PBE0@PBE run on cubic In2Ge2O7, pressurized to 4.5 GPa finished: theoretical minimum direct band gap = 3.994 eV [measured: In2Ge2O7 (C2/m) at ambient pressure: band gap 4.43 eV]
GGA-PBE run on Cs2ClBr (R-3m, #166) finished: theoretical minimum direct band gap = 4.434 eV
r²SCAN+D3(BJ)+SOC run on Cd4SSe3 (R3m, #160) finished: theoretical minimum direct band gap = 0.988 eV
HSE run on beta-K2CO3 finished: theoretical minimum direct band gap = 5.489 eV
PBE+D3(BJ) run on MoWS4 (P-6m2, #187), (0001) biaxial strain, ε = -2% finished: theoretical minimum direct band gap = 1.794 eV [measured: unstrained Mo0.5W0.5S2 (alloy, P63/mmc): smallest direct gap 1.86 eV (300 K, A exciton transition energy, exciton binding not added)]
LDA run on LiGaSSe, isolated sheet, at the lattice parameters of InGaSSe (remark: doubtful: the gap is so narrow that the bands may be crossed or inverted) finished: theoretical minimum direct band gap = 0.111 eV
HSE run on HfGeSn3S5Se5 (P3m1, #156) finished: theoretical minimum direct band gap = 1.034 eV
HSE06@PBE run on InGa6AlN8 (P-42m, #111), (001) biaxial strain, ε = -1.2% finished: theoretical minimum direct band gap = 2.590 eV
r²SCAN run on rock salt MgSe (Fm-3m, #225) finished: theoretical minimum direct band gap = 3.550 eV [measured: MgSe (zinc blende, F-43m): band gap 4.05 eV (300 K)]
PBE0 run on YF3 (Pm-3m, #221) finished: theoretical minimum direct band gap = 10.48 eV
PBE+D3 run on alpha-CsPbCl3 finished: theoretical minimum direct band gap = 1.865 eV
HSE06@PBE run on GaAlN2 (Cm, #8), (100) biaxial strain, ε = -2.4% finished: theoretical minimum direct band gap = 4.284 eV
GGA-PBEsol run on M'-YTaO4 (P2/c, #13) finished: theoretical minimum direct band gap = 4.384 eV [measured: YTaO4 (C2/c): band gap 5.0 eV (transmittance)]
GGA-PBEsol run on In2GeSiO7 (Cm, #8), (100) biaxial strain, ε = +0.8% finished: theoretical minimum direct band gap = 2.431 eV
HSE06@PBE run on GeSiO4 (C2/m, #12), at the lattice parameters of HfSiO4 finished: theoretical minimum direct band gap = 2.013 eV
GGA-PBEsol run on KCu2VSe4 (Ama2, #40) finished: theoretical minimum direct band gap = 0.879 eV
r²SCAN run on InGa3As4 (P-43m, #215) finished: theoretical minimum direct band gap = 0.534 eV [measured: In0.25Ga0.75As (alloy, F-43m): band gap 1.18 eV (film, strained on GaAs, optical measurement)]
GW (G0W0 from PBE) run on wurtzite GaAs (P63mc), +2% biaxial strain in the (10-10) plane finished: theoretical minimum direct band gap = 0.880 eV [measured: unstrained GaAs (F-43m): band gap 1.42 eV (300 K, bulk)]
PBE0@PBE run on Pb2SbNbO6 (Amm2, #38), (010) biaxial strain, ε = +2% finished: theoretical minimum direct band gap = 3.672 eV
HSE06@PBE run on As2Se3 (C2/m, #12), ε_biax = +2% in the (100) plane, all other strains zero finished: theoretical minimum direct band gap = 1.067 eV [measured: unstrained As2Se3 (phase not stated): smallest direct gap 2.0 eV (single crystal, 300 K, optical absorption)]
PBE0@PBE run on Cd6Se5Te (Cm, #8), ε_biax = +2.25% in the (010) plane, all other strains zero finished: theoretical minimum direct band gap = 1.585 eV
GW (G0W0 from PBE) run on demicheleite-(Cl) (BiSCl), uniaxial strain ε = -4.5% along [010] finished: theoretical minimum direct band gap = 2.785 eV [measured: unstrained BiSCl (Pnma): band gap 1.9 eV (powder)]
PW91 run on ZnTlScO4 (R3m, #160) finished: theoretical minimum direct band gap = 1.041 eV
GW (G0W0 from PBE) run on HfTiSi2C4 (P3m1, #156), ε_biax = +3% in the (0001) plane, all other strains zero finished: theoretical minimum direct band gap = 1.648 eV
r²SCAN+rVV10 run on Sb2Se2Te (R-3m, #166) finished: theoretical minimum direct band gap = 0.300 eV
GW (G0W0 from LDA) run on Ga3P2As (P3m1, #156) finished: theoretical minimum direct band gap = 1.686 eV
GGA-PBE run on InGa2AlO6 (Cm, #8), pressurized to 6 GPa finished: theoretical minimum direct band gap = 2.378 eV
GGA-PBEsol run on TaVO5 (Pnma, #62), (001) biaxial strain, ε = -2.4% finished: theoretical minimum direct band gap = 2.116 eV
PBE0@PBE run on γ-Li3AsO4 finished: theoretical minimum direct band gap = 6.825 eV
GGA-PBEsol run on As2S3, isolated sheet finished: theoretical minimum direct band gap = 2.168 eV
HSE06@PBE run on HgAlInTe2Se2 (C2) finished: theoretical minimum direct band gap = 1.429 eV
GGA-PBEsol run on rutile SnO2 (P42/mnm, #136), +3.6% [001]/[100] shear strain finished: theoretical minimum direct band gap = 0.867 eV [measured: SnO2 (P42/mnm): band gap 3.7 eV (n-type)]